crystal  symmetry  system  functional  remark  result  measured
Li4P2O8·4H2O  P21/c  -  HSE06  -  computed minimum vertical gap between the valence and conduction bands 6.49 eV  -
Zn3Al2S6  R3  -  HSE06  -  formation energy from the elements -1.07 eV per atom  -
Hf2Mn3Ir  R-3m  -  r2SCAN, by a search for non-collinear orders  -  total magnetization from a noncollinear calculation 2.81 μB per formula unit  -
Hf2TaGe2  P4/mbm  -  r2SCAN  -  ρ_calc 12.70 g cm⁻³; signed distance to the hull of all other phases (positive above) -7 meV per atom; crystal binding energy relative to isolated atoms 6.39 eV per atom; Fermi-level density of states 0.33 per eV per atom  -
Li2SrCl4  I-4  -  diffusion Monte Carlo on cohesion (with LDA's fixed nodes)  -  DMC cohesive energy 3.854 eV per atom  -
breithauptite (NiSb)  -  -  r2SCAN  -  net magnetic moment μ 0.00 Bohr magnetons per atom  -
ZrSnO4  Cmmm  -  HSE06  -  computed energy band gap 3.96 eV  -
BaPd2In  Pnma  -  LDA  -  ρ_calc 8.49 g cm⁻³; signed distance to the hull of all other phases (positive above) 59 meV per atom; Fermi-level density of states 0.47 per eV per atom  -
Y3ZnIn2  P4/mmm  (213) surface plane  PBEsol  -  E_surf 1.20 J/m²  -
Mg3Ni3MnO8  R-3m  -  r2SCAN+U  -  net magnetic moment μ 0.20 Bohr magnetons per atom  -
Ba2Te3  P-1  -  r2SCAN+rVV10  -  K_0 29 GPa  -
LiBa2ZnFeN3  Cc  -  r2SCAN  -  K_0 64 GPa  -
B3 AlP  -  -  AFQMC on cohesion (against r2SCAN)  -  ΔE_coh (AFQMC − DFT) 0.09 eV per atom  -
wurtzite MgTe  -  (10-10) surface plane  r2SCAN  -  E_surf 0.35 J/m²  -
spinel ZnIn2O4  -  -  G0W0 with the Wannier-Mott model (from r2SCAN)  with the binding by the Wannier-Mott model  computed G0W0+BSE optical gap 3.15 eV  -
Ni2O(PO4)  Pnma  -  r2SCAN  the magnetic order is undecided  net magnetic moment μ 0.12 Bohr magnetons per atom  -
Rh3Ge  I4/mcm  -  r2SCAN  -  shear modulus 79 GPa; Young modulus 214 GPa  -
ZrFe5Si3  P63/m  -  r2SCAN  the magnetic order is undecided  net magnetic moment μ 0.28 Bohr magnetons per atom  -
Ra3Y4O9  R32  -  r2SCAN+rVV10  -  shear modulus 54 GPa; Young modulus 138 GPa  -
ordered Mg0.8Hg0.2O  C2/m  -  HSE06  -  computed minimum vertical gap between the valence and conduction bands 3.49 eV  -
orthorhombic MgGeN2  Pna21  -  HSE06  -  computed minimum vertical gap between the valence and conduction bands 4.18 eV; ρ_calc 4.43 g cm⁻³  density 4.41 g/cm³ (X-ray density, X-ray powder diffraction); MgGeN2 (Pna21): band gap 4.28 eV (film, optical transmittance)
CuAsSe  Pbcn  -  r2SCAN  -  cell volume per atom 21.4 Å³/atom  volume 21.29 Å³/atom (diffraction)
Hf2CSb  P63/mmc  -  r2SCAN  -  K_0 153 GPa  -
ilmenite-type NaNbO3  -  (0001) surface plane  r2SCAN  -  ionization potential (IP) 5.58 eV  -
Cd2Zn2TeSe3  C2  -  r2SCAN+rVV10  -  cell volume per atom 26.6 Å³/atom  -
MnRhBi3  Cmmm  -  r2SCAN  -  formation energy from the elements -0.16 eV per atom  -
Cu17In2  R-3m  -  r2SCAN  -  shear modulus 41 GPa; Young modulus 111 GPa  -
Sr3VO6  P-1  -  r2SCAN  -  ρ_calc 4.40 g cm⁻³; signed distance to the hull of all other phases (positive above) 245 meV per atom; crystal binding energy relative to isolated atoms 5.41 eV per atom; Fermi-level density of states 0.36 per eV per atom  -
chalcopyrite MgSiP2  -  -  AFQMC on cohesion (with the RPA's size correction)  -  atomisation energy per atom calculated with AFQMC 3.86 eV per atom; proportion of the cohesion energy arising from correlation effects 42 %  -
ordered MgSe0.8S0.2  Immm  (010) surface plane  r2SCAN+rVV10  -  E_surf 0.53 J/m²  -
CaInF5  C2/c  -  r2SCAN  -  net magnetic moment μ 0.00 Bohr magnetons per atom  -
CoIr  P-6m2  (10-10) surface plane  r2SCAN  -  E_surf 2.37 J/m²  -